1. Co1 F6 K2 Ni1 (Fm-3m): PBE+U unit-cell edge length a 8.180 Å
2. Ga1 N2 Y1 (R-3m): DFT (PBEsol) direction-averaged hole mass mh (harmonic mean) 0.674 m₀
3. Mg4S2SeTe (P3m1): PET-OMat-S (machine-learned potential) formation energy from the elements -1.21 eV per atom
4. ZrAs (P63/mmc), started as wurtzite: PET-OMat-S (machine-learned potential) relative energy E_rel (reference: P63/mmc structure) 309.6 meV per atom
5. Fe2NiPtB4 (Pm): DFT (PBEsol) net magnetization 0.04 μ_B/atom
6. Co4 Hf1 Si4 Zr1 (Cmmm): r2SCAN meta-GGA (remark: doubtful: it includes the strain energy of another functional's geometry) formation energy from the elements -0.74 eV per atom
7. Hf1 N6 Zr5 (P-6m2): PET-OMat-S (machine-learned potential) (remark: without LO-TO splitting) top zone-centre optical mode 621 cm-1
8. ordered Ti0.5Hf0.5 (P4/mmm): PET-OMAD-S (machine-learned potential) relative energy E_rel (reference: Pmm2 structure) 64.14 meV per atom
9. Al3NP2 (C222), -1% uniaxial strain along [100]: DFT (PBEsol) theoretical energy band gap 0.00 eV
10. Cu3 Mn1 (Cmmm): DFT (PBE) (remark: not the ground state) D(E) averaged from about 0.2 eV below to about 0.2 eV above EF 0.460 states/eV per atom, ⟨vF⟩ 4.384 10⁵ m/s, near-EF spin polarization -29.38 %, largest atomic spin magnetic moment 3.182 μ_B
11. Al4 N3 P1 (P3m1): DFT (PBEsol) bulk modulus B0 151 GPa
12. ordered BiTe0.5Se0.5 (P3m1), +2.25% (0001) biaxial strain, out-of-plane dimension fixed: GFN1-xTB (tight binding) ΔE vs. the undeformed cell 12.67 meV per atom, mean in-plane normal stress in the tension-positive convention 2.847 GPa
13. rock-salt PbSe (Fm-3m), at 4 GPa: PET-OMAD-S (machine-learned potential) average volume per atom 26.5 Å3/atom; vs measured: PbSe (Fm-3m) at ambient pressure: volume 28.71 Å³/atom (diffraction)
14. silver(I) sulfide (P43212): MACE-MPA-0 (machine-learned potential) ω_max(Γ) of the simulation cell 229.5 cm-1
15. MgZn (Pmma): BLYP average volume per atom 18.0 Å3/atom
16. B1 In5 N4 P2 (P3m1): SevenNet-0+D3(BJ) (machine-learned potential) average volume per atom 16.6 Å3/atom
17. Al1 Ga1 In1 P3 (P3m1): PET-MAD-S 1.6 (machine-learned potential) minimum optical phonon frequency ω_min at the Γ point (imaginary modes negative) 40.11 cm-1
18. Ge1 O6 Zr2 (Immm): DFT (PBEsol) theoretical energy band gap 0.77 eV
19. ordered Sn0.5Si0.5C (R3m): PBE0@PBE theoretical energy band gap 2.33 eV
20. Nb5MoN6 (P-6m2), -2% biaxial strain in the (0001) plane: DFT-LDA D(E) averaged from about 0.4 eV below to about 0.4 eV above EF 0.269 states/eV per atom, ΔE vs. the undeformed cell 20.66 meV per atom, mean in-plane normal stress in the tension-positive convention -16.33 GPa
21. CaCu5-type LaCo5: r2SCAN meta-GGA (remark: doubtful: it includes the strain energy of another functional's geometry) formation energy from the elements 0.02 eV per atom
22. cubic antiperovskite Ba3NAs, uniaxially strained by +0.5% along [111]: PBE0 theoretical energy band gap 0.86 eV
23. Hf2ZrTiO8 (I-42m), -2% uniaxial strain along [110]: r2SCAN meta-GGA direction-averaged hole mass mh (harmonic mean) 1.709 m₀, ΔE vs. the undeformed cell -0.656 meV per atom, uniaxial normal stress (compression negative) 0.246 GPa
24. AuGaBr4 (C2/m), at 3 GPa: HSE06@PBE theoretical energy band gap 2.23 eV